{"formula": "V3Sr2O9 (010)", "sg": "Cc, #9", "xc": "r2SCAN", "ionization potential [eV]": 5.0}
{"formula": "Mg2HgSe3", "sg": "Cmc21", "case": "(110) surface", "xc": "r²SCAN+rVV10", "ionization potential [eV]": 6.4}
{"formula": "Ag3GdSe3 (0001)", "sg": "R-3, #148", "xc": "r2SCAN", "ionization potential [eV]": 5.7}
{"formula": "ordered ZnSe0.5S0.5 (112)", "sg": "P-4m2, #115", "xc": "r²SCAN+rVV10", "ionization potential [eV]": 6.1}
{"formula": "β-gallium nitride (110)", "xc": "r2SCAN", "ionization potential [eV]": 5.9, "experiment": "GaN (P63mc): ionisation energy 7.5 eV (p-type; sum of electron affinity and band gap)"}
{"formula": "Ba4Ti3O10", "sg": "Fmm2", "case": "(010) surface", "xc": "r²SCAN+rVV10", "ionization potential [eV]": 3.3}
{"formula": "In3AsSe6", "sg": "P-1", "case": "(001) surface", "xc": "r²SCAN+rVV10", "ionization potential [eV]": 5.8}
{"formula": "Ag3Sn2Si3P6", "sg": "I-43m", "case": "(110) surface", "xc": "r2SCAN", "ionization potential [eV]": 5.2}
{"formula": "magnesium aluminate (MgAl2O4)", "sg": "P21/c, #14", "case": "(100) surface plane", "xc": "r2SCAN", "ionization potential [eV]": 5.7}
{"formula": "As4Te4", "sg": "P21/c", "case": "(021) surface", "xc": "r²SCAN+rVV10", "ionization potential [eV]": 4.8}
{"formula": "Sr2GeSe4 (10-1)", "sg": "P21/m, #11", "xc": "r²SCAN+rVV10", "ionization potential [eV]": 4.4}
{"formula": "rubidium lead bromide (RbPbBr3)", "sg": "Cmcm, #63", "case": "(130) surface plane", "xc": "r²SCAN+rVV10", "ionization potential [eV]": 5.7}
{"formula": "ordered Mg0.75Hg0.25O (010)", "sg": "Pmn21, #31", "xc": "r2SCAN", "ionization potential [eV]": 6.1}
{"formula": "CuTaS3", "sg": "Pnma", "case": "(001) surface", "xc": "r²SCAN+rVV10", "ionization potential [eV]": 5.7}
{"formula": "orthorhombic Sb2Se3", "sg": "Pnma", "case": "(100) surface", "xc": "r²SCAN+rVV10", "ionization potential [eV]": 5.3, "experiment": "ionisation energy 5.13 eV (orthorhombic, Pbnm setting, (100) face, XPS valence band edge and secondary electron cut-off)"}
{"formula": "In5As3S3 (010)", "sg": "Cm, #8", "xc": "r²SCAN+rVV10", "ionization potential [eV]": 5.9}